Simulation summary

* 2H-tungsten(IV) selenide: LDA lowest zone-centre optic mode frequency (negative when imaginary) 25.58 cm⁻¹
* ordered In0.5Ga0.5P (Pmn2_1), ε_biax = -2.25% in the (001) plane, all other strains zero: r2SCAN (remark: without LO-TO splitting) highest-frequency Γ mode without LO–TO splitting 392 cm⁻¹; vs measured: unstrained In0.5Ga0.5P (alloy, F-43m): highest zone-centre phonon 372 cm⁻¹ (infrared transmission)
* InAlAsBi (Pmm2): r2SCAN calculated electronic band gap 0.00 eV
* WMo (Cmmm), -1% biaxial strain in the (100) plane: PBE cell volume per atom 15.8 Å3/atom
* LuTiO3Cl (C2/m), biaxially strained by +0.8% in the (010) plane: PBE a 10.01 angstrom, lattice parameter b 3.818 angstrom, unit-cell parameter c 9.697 angstrom, crystal density 5.710 g/cc, average nearest-neighbour interatomic distance 2.081 angstrom, shortest bond length from Lu to its first coordination sphere 2.136 angstrom
* ZnSc2SiO6 (I4/m), under an applied pressure of 8 GPa: PET-MAD-S 1.6 (machine-learned potential) cell volume per atom 9.3 Å3/atom
* ordered WS1.75Se0.25 (P3m1): PBE+D3(BJ) a 3.169 angstrom, unit-cell parameter c 24.43 angstrom, crystal density 8.121 g/cc, average nearest-neighbour interatomic distance 2.419 angstrom, shortest bond length from W to its first coordination sphere 2.403 angstrom, longest center-to-vertex distance in the W coordination polyhedron 2.524 angstrom
* Sc4InAlN6 (C2/m), under uniaxial strain of -2% in the [001] direction: PBE (remark: doubtful) ε(0) 49.9
* Zn3S2Se (P3m1): PET-MAD-S 1.6+D3(BJ) (machine-learned potential) cell volume per atom 20.3 Å3/atom
* YAlN2 (R-3m): r2SCAN (remark: without LO-TO splitting) highest-frequency Γ mode without LO–TO splitting 696 cm⁻¹
* ordered Mg0.5Zn0.5Se (R3m), under uniaxial strain of +3% in the [0001] direction: PET-OMAD-S+D3(BJ) (machine-learned potential) cell volume per atom 23.7 Å3/atom
* PbSn4Se5 (I4/mmm): PET-OMAD-S (machine-learned potential) bulk modulus K 50 GPa
* GeSi5 (I-4m2), under an applied pressure of 1 GPa: GFN1-xTB (tight binding) cell volume per atom 22.1 Å3/atom
* ordered CdSe0.25Te0.75 (Pmm2), ε_biax = -4.5% in the (100) plane, all other strains zero: r2SCAN+rVV10 harmonic mean of the directional hole effective masses 0.227 mₑ
* GaAlO3 (R3): PBEsol cell volume per atom 9.6 Å3/atom
* C15 Laves phase BaPd2 (Fd-3m), on the lattice of BaRh2: MACE-MPA-0 (machine-learned potential) G_Hill 34.49 GPa, aggregate Young's modulus Y (VRH) 91.72 GPa, single-crystal elastic constant C11 122.5 GPa, single-crystal elastic constant C12 73.44 GPa, single-crystal elastic constant C44 43.37 GPa, ν_VRH 0.330
* La2RuAlO6 (P4/mmm): LDA density of states at the Fermi level 0.369 states/eV per atom
* Fe5Co2PdNi2 (P4/mmm): PET-OMat-S (machine-learned potential) lowest zone-centre optic mode frequency (negative when imaginary) 77.19 cm⁻¹
* ordered Ta0.5Nb0.5N (P-6m2), in the TaNbC2 lattice: rSCAN calculated electronic band gap 0.00 eV
* Sn2Ge4Se3Te3 (Cm): MACE-MPA-0 (machine-learned potential) cell volume per atom 27.8 Å3/atom
* PtPF (P3m1), under an applied pressure of 2 GPa: HSE06 calculated electronic band gap 1.05 eV
* ordered Ga0.5Al0.5As0.5Sb0.5 (Pmm2), under uniaxial strain of -2.25% in the [100] direction: PBEsol cell volume per atom 25.5 Å3/atom
* GaAlPSb (Pmm2): PBEsol crystal density 4.255 g/cc, average nearest-neighbour interatomic distance 2.463 angstrom, a 4.090 angstrom, lattice parameter b 4.095 angstrom, unit-cell parameter c 5.812 angstrom, average of the 4 shortest interatomic distances from the P site 2.420 angstrom
* ordered In0.4Al0.6P0.4As0.6 (R3m), under an applied pressure of 8 GPa: HSE06+D3(BJ) calculated electronic band gap 1.27 eV